Calculated properties

| Compound | Symmetry | System | Functional | Remark | Cell volume per atom [Å3/atom] | measured |
|---|---|---|---|---|---|---|
| Pt₅Al | P4/mmm | - | EAM (force field) | - | 15.1 | - |
| germanous oxide | Fm3̄m | - | vdW-DF-cx | - | 13.1 | - |
| CdGeN2 | R-3m | - | r²SCAN | - | 16.3 | - |
| 2H-tungsten(IV) sulfide | - | under 6 GPa pressure | PET-OMat-S+D3(BJ) (machine-learned potential) | - | 16.2 | WS2 (P63/mmc) at ambient pressure: volume 17.68 Å³/atom (diffraction) |
| Zr2CuAs4 | P-4m2 | - | OFR2 | - | 18.2 | - |
| Ti₂NbRuAl₄ | Pmmm | - | r²SCAN | - | 15.5 | - |
| Mg₂Cd₂SSe₂Te | Amm2 | - | HSE06 | - | 28.3 | - |
| ZnGa₂Se₃S | Cm | - | r2SCAN+D4 | - | 22.8 | - |
| HfCuZn₆ | P4/mmm | - | SevenNet-0 (machine-learned potential) | doubtful: it relaxed to a cell whose proportions differ from the given one's by over 8% | 15.3 | - |
| Al2PAs | P3m1 | +3% uniaxial strain along [0001] | PBEsol | - | 22.0 | - |
| RuRh | Pmma | - | HSE06 | - | 13.3 | - |
| B20 RuGe | P213 | -2% uniaxial strain along [001] | PET-OMat-S (machine-learned potential) | - | 14.6 | - |